Compound	Symmetry	Case	Functional	Remark	Result	observed
Sn₂GeSeTe₂	P2₁/m	(010) surface plane, 6.5 Å thick	HSE06@PBE	-	calculated bandgap 0.95 eV	-
NbTaO₅	Cm	(010) surface plane, 5.8 Å thick	PBE0@PBE	-	calculated bandgap 5.16 eV	-
Al₄P₂AsSb	R3m	(11-20) surface plane, 4.0 Å thick	PBEsol	-	VBM depth below vacuum 5.69 eV	-
Al₃Sb₂P	Cmc2₁	-	MACE-MPA-0 (machine-learned potential)	-	heat of formation -0.30 eV/atom	-
V₂TiHfO₈	Immm	-	SevenNet-l3i5 (machine-learned potential)	-	GH 89.85 GPa; VRH-averaged elastic modulus E 237.5 GPa; maximum phonon frequency at Γ (simulation cell) 766.7 cm⁻¹; mixing energy relative to TiVO₄ and HfVO₄ in the Cmmm structure -0.163 meV atom⁻¹; Hill-averaged Poisson ratio 0.322; longitudinal wave speed cL in a polycrystal 7.707 km s⁻¹	-
ZnCd₂MgTe₄	I-4	Bi_Te center, Bi doping level: 25%	PBEsol	-	a-axis length 6.273 Å; unit-cell edge length c 13.32 Å; ⟨d⟩ from the doped site to its 4 NNs 2.805 Å; ΔV/V (per-atom volumes) 1.323 %	-
Zr₂HfSe₆	P-3m1	Nb_Zr center, Nb doping level: 12.5%	PBE+D3(BJ)	-	a-axis length 3.702 Å; unit-cell edge length c 18.14 Å; ⟨d⟩ from the doped site to its 6 NNs 2.626 Å; ΔV/V (per-atom volumes) -1.673 %	-
BN	Fmm2	neutral H interstitial, 24-atom cell	rev-vdW-DF2	-	largest atomic shift in the host crystal 0.351 Å	-
AgGaAsBr	Cc	(010) surface, 4.2 Å film	SevenNet-0 (machine-learned potential)	-	specific surface energy 0.09 J m-2	-
MgZn3O4	Cm	(010) surface, 8.1 Å film	rigid-ion Morse (force field)	-	specific surface energy 1.27 J m-2	-
WGeSi	I4mm	(100) surface, 9.9 Å film	WC	-	N(E) within ~0.2 eV of EF 0.581 states/eV per atom	-
Mg₂GeSiN₄	Pc	-	PBEsol	-	mean atomic volume 11.2 Å³ per atom	-
Al₂Ga₂GeO₈	C2/m	Vac_O⁰ center (next to 1 Al and 2 Ga), 39-atom supercell	PBEsol	-	calculated width of the largest electronic gap close to EF 3.248 eV; calculated energy separation between the highest filled and lowest empty states 3.248 eV	-
In₂Sb₂Te₅Se	-	2D sheet	HSE06	doubtful: it includes the strain energy of another functional's geometry	mixing enthalpy ΔH_mix with respect to InSbTe₃ and InSbSe₃ in the same 2D structure 20.36 meV atom⁻¹	-
Ga₂O₃	Pbcn	-	HSE06@PBE	-	calculated bandgap 3.71 eV	Ga2O3 (phase not stated): band gap = 4.8 eV (native surface oxide on Ga)
SnSi₂	I4₁/amd	(110) surface plane, 7.0 Å thick	r2SCAN	-	work function 4.34 eV	-
MnLiPO₄	I-4	(100) surface plane, 12.1 Å thick	LDA	-	total magnetic moment per atom 0.71 Bohr magnetons per atom	-
CaF₂	Pnma	(001) surface plane, 10.4 Å thick	PBEsol	-	electron affinity 1.16 eV	-
LiSbTe₂	P-3m1	Vac_Te⁰ center, 36 atoms per supercell, pure elements as reference	SevenNet-l3i5+D3(BJ) (machine-learned potential)	-	formation enthalpy 1.46 eV	-
t-ZrO₂	-	(100) surface plane, 9.0 Å thick	PW91	-	electron affinity 2.05 eV	ZrO2 (phase not stated): electron affinity = 2.4 eV
Ge2Si5C	I-4	(100) surface, 13.2 Å film	PBE	-	calculated bandgap 0.43 eV	-
Ca₃SiN	Pm-3m	-	PBEsol	-	N(E) within ~0.4 eV of EF 0.699 states/eV per atom; GH 41.88 GPa; VRH-averaged elastic modulus E 102.6 GPa; C11 113.0 GPa; C12 36.71 GPa; C44 44.54 GPa	-
Ga3AlAs4	Amm2	neutral As-on-Ga antisite (site 2 of 2), 32-atom cell	HSE06@PBE	-	calculated width of the largest electronic gap close to EF 0.426 eV; calculated energy separation between the highest filled and lowest empty states 0.426 eV	Ga0.75Al0.25As (alloy, F-43m): band gap = 1.81 eV (film, 300 K, direct, reflectivity)
AlCl3	C2/m	Zn substituting for Al, under -1.5% of biaxial strain in the (001) plane, 12.5% Zn	PBEsol0	doubtful: the k-mesh, or the interpolation on it, may be too coarse	calculated width of the largest electronic gap close to EF 6.173 eV; calculated energy separation between the highest filled and lowest empty states 0.000 eV	-
Co₂FeB	Pnma	Mn_Fe center, Mn doping level: 25%	r2SCAN	-	N(E) within ~0.4 eV of EF 0.614 states/eV per atom; spin polarisation in the vicinity of the Fermi level -54.07 %; net spin magnetic moment per cell 21.97 Bohr magnetons; largest on-site spin moment 3.199 Bohr magnetons	-
Sb₂Ge₃O₉	P6₃/m	-	LDA	-	hole conductivity effective mass (directional harmonic mean) 1.415 mₑ	-
Heusler Pd₂LiGe	-	(110) surface plane, 8.5 Å thick	PBEsol	-	N(E) within ~0.2 eV of EF 0.390 states/eV per atom	-
Sc₃Y₂N₅	Immm	(010) surface plane, 4.7 Å thick	MACE-MPA-0 (machine-learned potential)	-	specific surface energy 0.96 J m-2	-
Mg₂Ag₄Ge₂Te₅S₃	P1	-	PET-MAD-S 1.6+D3(BJ) (machine-learned potential)	-	mean atomic volume 27.2 Å³ per atom	-
orthorhombic Sr₂Si	-	-	PBE	-	mean atomic volume 33.5 Å³ per atom	volume = 33.35 Å³/atom (diffraction)
alpha-cristobalite SiO₂	-	(001) surface plane, 6.9 Å thick	PBE	-	VBM depth below vacuum 7.88 eV	SiO2 (amorphous): ionisation energy = 9.4 eV
InBP2	R3m	-	revPBE	-	calculated bandgap 0.00 eV	-